(110) Cd2SSe surface [I-42d], 8.4 Å film by HISS -> calculated smallest valence-to-conduction band gap at the same k-point 2.807 eV
(001) CsI2Br surface [Pnma], 9.7 Å film by HSEsol -> calculated smallest valence-to-conduction band gap at the same k-point 2.922 eV
(11-20) Al4PAs3 surface [P3m1], 4.0 Å film by HISS -> calculated smallest valence-to-conduction band gap at the same k-point 3.263 eV
rubidium platinum hydride Rb2PtH6 [Fm-3m], (110) slab, 6.0 Å film by sX-LDA -> calculated smallest valence-to-conduction band gap at the same k-point 4.561 eV
Cd2HgS2Te [Imm2] by GGA-PBEsol (remark: doubtful: the gap is so narrow that the bands may be crossed or inverted) -> calculated smallest valence-to-conduction band gap at the same k-point 0.023 eV
lead tin selenide Pb4SnSe5 [C2/m] by HSE12 -> calculated smallest valence-to-conduction band gap at the same k-point 0.655 eV
sodium mercury phosphide Na4HgP2 [R-3m], (11-20) slab, 12.4 Å film by HSE06@PBE -> calculated smallest valence-to-conduction band gap at the same k-point 1.320 eV
AcCN2F [P21/m], (010) surface, 12.3 Å film by GGA-PBEsol -> calculated smallest valence-to-conduction band gap at the same k-point 3.604 eV
(100) CaTaNO2 surface [I4/mcm], 10.9 Å film by HSEsol -> calculated smallest valence-to-conduction band gap at the same k-point 2.840 eV [experiment: bulk CaTaNO2 (orthorhombic perovskite, Pnma): band gap = 2.47 eV (powder, UV-vis diffuse reflectance)]
rubidium potassium hydride Rb4KH5 [R-3m], (11-20) slab, 6.2 Å film by HISS -> calculated smallest valence-to-conduction band gap at the same k-point 3.460 eV
radium strontium fluoride RaSr2F6 [I4/mmm], (100) slab, 4.2 Å film by HSE -> calculated smallest valence-to-conduction band gap at the same k-point 7.382 eV
SbSeCl [C2/m] by mTASK -> calculated smallest valence-to-conduction band gap at the same k-point 2.439 eV